With WC, we obtain for B substituting for N (site 1 of 2) in Ti3CN2 [P21/m] (25% B) a density of states within about 0.4 eV of the Fermi level of 0.292 states/eV per atom.
Calculations on La substituting for Sr in cubic perovskite SrFeO3 [Pm-3m] (25% La) with LDA yield a density of states within about 0.4 eV of the Fermi level of 0.290 states/eV per atom, a spin polarisation near the Fermi level of -42.04 %, a net spin moment of the cell of 13.31 μB and a largest spin moment on one atom of 2.601 μB.
With LDA, we obtain for an ultrathin sheet of hexagonal gallium selenide [No. 187] (1L) an electron affinity of 4.18 eV. In the lab, GaSe (phase not stated) shows an electron affinity of 3.35 eV.
With optB88-vdW, we obtain for GeSc2TiO6 [R3] a formation energy of -3.18 eV per atom.
Calculations on a neutral Co vacancy in NbCoSn [I-4m2] (under -1.5% of biaxial strain in the (001) plane, 24-atom cell, from the pure elements) with GGA-PBE (remark: doubtful: it includes the strain energy of another functional's geometry) yield a formation energy of 2.17 eV.
Calculations on a (0001) slab of hexagonal lanthana (18.1 Å thick layer) with GGA-PBEsol yield a surface energy of 0.77 J/m².
Calculations on a (001) slab of bcc iron [No. 229] (5.7 Å thick layer) with EAM (force field) yield a surface energy of 1.69 J/m². In experiments on Fe (Im-3m), the mean surface energy is 1.95 J/m².
Calculations on substitutional Cu on the Pd site in orthorhombic palladium disulfide [No. 61] (substitution level 1/8) with MACE-MPA-0 (machine-learned potential) (remark: doubtful: it includes the strain energy of another functional's geometry) yield a substitution energy of 0.73 eV.
Calculations on neutral interstitial C in tetragonal MoCrAl [No. 107] (periodic cell with 27 atoms) with GGA-PBE (remark: doubtful) yield a largest shift of a host atom of 0.562 Å.
With r²SCAN, we obtain for a neutral vacant Re site (site 3 of 4) in monoclinic MgHfRe2Fe2 [No. 6] (supercell size: 36 atoms, reference: pure elements) (remark: doubtful: it includes the strain energy of another functional's geometry) a formation energy of 1.97 eV.
Calculations on tetragonal Ga3AsSb2 [No. 119] with r²SCAN+D4 yield a computed smallest direct gap of 0.283 eV.
With GW (G0W0 from PBE), we obtain for NaLiSe [F-43m] a computed band gap of 4.04 eV.
Calculations on substitutional Na on the Zr site in hexagonal HfZr3 [No. 194] (16.7% Na doping) with GGA-PBE yield a density of states within about 0.4 eV of the Fermi level of 1.085 states/eV per atom.
With MACE-MPA-0 (machine-learned potential), we obtain for orthorhombic WHf2TiO8 [No. 21] a shear modulus (Hill average) of 44.24 GPa, a Young's modulus (Hill average) of 121.2 GPa, a highest zone-centre vibration of the computed cell of 728.2 cm⁻¹, an energy of mixing from WTi3O8 and WHf3O8 in the C222 structure of -1.606 meV/atom, a Poisson's ratio (Hill average) of 0.370 and a longitudinal speed of sound in a polycrystal of 5.412 km/s.
With GGA-PBEsol, we obtain for a neutral vacant Al site in cubic Ti2MoAl [No. 225] (periodic cell with 32 atoms) a density of states within about 0.4 eV of the Fermi level of 0.812 states/eV per atom.
With r²SCAN+D4, we obtain for the (110) surface of AlB2P3 [Cmc21] (15.5 Å film) a computed smallest direct gap of 1.689 eV.
Calculations on a (110) slab of orthorhombic TiGeSi [No. 22] (4.3 Å thick layer) with GGA-PBE yield a density of states within about 0.2 eV of the Fermi level of 0.535 states/eV per atom.
With GGA-PBEsol, we obtain for an ultrathin sheet of Sc4Sb4SeS5Te6 (remark: doubtful) an electron affinity of 4.76 eV.
With GGA-PBEsol, we obtain for trigonal PtCrSb2 [No. 164] an elastic constant C12 of 76.69 GPa, an elastic constant C13 of 76.86 GPa, an elastic constant C33 of 188.5 GPa, an elastic constant C44 of 43.76 GPa, a largest spin moment on one atom of 2.860 μB and a Poisson's ratio (Hill average) of 0.332.
Calculations on C substituting for N in willemite-II Si3N4 [I-43d] (1 in 16) with HSE yield a computed gap between filled and empty levels of 2.424 eV, a net spin moment of the cell of 1 μB and a largest spin moment on one atom of 0.379 μB.
Calculations on a (100) slab of tetragonal SnSiO4 [No. 113] (6.8 Å thick layer) with LDA (remark: doubtful: it includes the strain energy of another functional's geometry) yield a surface energy of 1.44 J/m².
Calculations on a (111) slab of cubic strontium fluoride (6.7 Å thick layer) with PET-MAD-S 1.6 (machine-learned potential) yield a surface energy of 0.45 J/m². In experiments on it, the surface energy is 0.42 J/m² (single crystal, (111) face, cleavage).
With optB88-vdW, we obtain for Zn substituting for Li in LiInO2 [I41/amd] (1 in 8) a computed widest gap near the Fermi level of 1.598 eV and a computed gap between filled and empty levels of 0.000 eV. Experimentally, LiInO2 (I41/amd) has an optical gap of 4.0 eV (from a Tauc plot, at an unstated temperature, by diffuse reflectance, on a powder).
With GGA-PBEsol, we obtain for tetragonal Ge3C [No. 115] a density of states within about 0.4 eV of the Fermi level of 0.139 states/eV per atom, a shear modulus (Hill average) of 64.75 GPa, a Young's modulus (Hill average) of 160.2 GPa, an energy of mixing from Ge and C in the Fd-3m structure of 527.6 meV/atom, a Poisson's ratio (Hill average) of 0.237 and a longitudinal speed of sound in a polycrystal of 5.756 km/s.